Calculated properties

- orthorhombic Si2GeSn [No. 25], +4.5% biaxial strain in (001), no Poisson relaxation: GFN1-xTB (tight binding) E_strained − E_unstrained 45.51 meV atom⁻¹, mean biaxial stress (tension positive) 5.839 GPa
- hexagonal CuTmGe [No. 186], uniaxially strained by -1.2% along [11-20]: GGA-PBEsol density of states within about 0.2 eV of the Fermi energy 2.845 states/eV per atom, near-E_F spin polarization -85.10 %, maximum site-projected spin moment 1.459 μB, E_strained − E_unstrained 1.015 meV atom⁻¹, uniaxial stress (tension positive) -1.624 GPa
- rhombohedral CaSrS2O8 [No. 148], uniaxially strained by +1.6% along [0001]: PET-OMat-S+D3(BJ) (machine-learned potential) atomic volume 13.0 Å³/atom
- tetragonal CoCuLuBaO5 [No. 99]: LDA magnetization M 0.00 Bohr magnetons per atom
- tetragonal TaAu3Te4 [No. 111], (001) plane strained biaxially by +2%: GGA-PBEsol density of states within about 0.2 eV of the Fermi energy 0.123 states/eV per atom, E_strained − E_unstrained 3.593 meV atom⁻¹, mean biaxial stress (tension positive) 1.016 GPa
- trigonal NbTaZr [No. 156]: TPSS optical reflectance for 589 nm light 53.99 %, real part of the complex refractive index at 589 nm 2.233, optical extinction coefficient at a wavelength of 589 nm 2.993, real part of the complex refractive index at 193 nm 0.844, optical extinction coefficient at a wavelength of 193 nm 2.669
- tetragonal Bi3O4Br [No. 123]: vdW-DF3-opt2 lowest zone-centre optic mode frequency (negative when imaginary) 54.20 1/cm
- orthorhombic OsTaP [No. 62]: r²SCAN enthalpy of formation -0.61 eV/atom
- rhombohedral AuScTe2 [No. 166]: r2SCAN+SOC atomic volume 26.3 Å³/atom
- monoclinic Ru7Al [No. 10]: BEEF-vdW computed band gap 0.00 eV
- orthorhombic AgCaSb [No. 62], (001) plane strained biaxially by +0.5%: HSE atomic volume 25.3 Å³/atom [expt.: unstrained AgCaSb (Pnma): volume 24.75 Å³/atom (diffraction)]
- In2AlGa2P4As [Cm], -1.2% uniaxial strain along [100]: HSE computed band gap 1.96 eV
- pyrite-type NiF2: optB88-vdW+SOC maximum site-projected spin moment 1.700 μB, magnitude of the largest atomic orbital magnetic moment 0.152 μB [expt.: NiF2 (tetragonal, P42/mnm): ordered moment 2 μB (for Ni, 23 K)]
- rhombohedral SnInPd [No. 160]: PET-OMat-S (machine-learned potential) atomic volume 22.1 Å³/atom
- monoclinic GaSb3S3Te3 [No. 6], uniaxially strained by -1% along [010]: r2SCAN+D3(BJ) E_strained − E_unstrained 0.742 meV atom⁻¹, uniaxial stress (tension positive) -0.853 GPa
- monoclinic TlAuCl4 [No. 12]: SCAN CBM effective mass 0.97 mₑ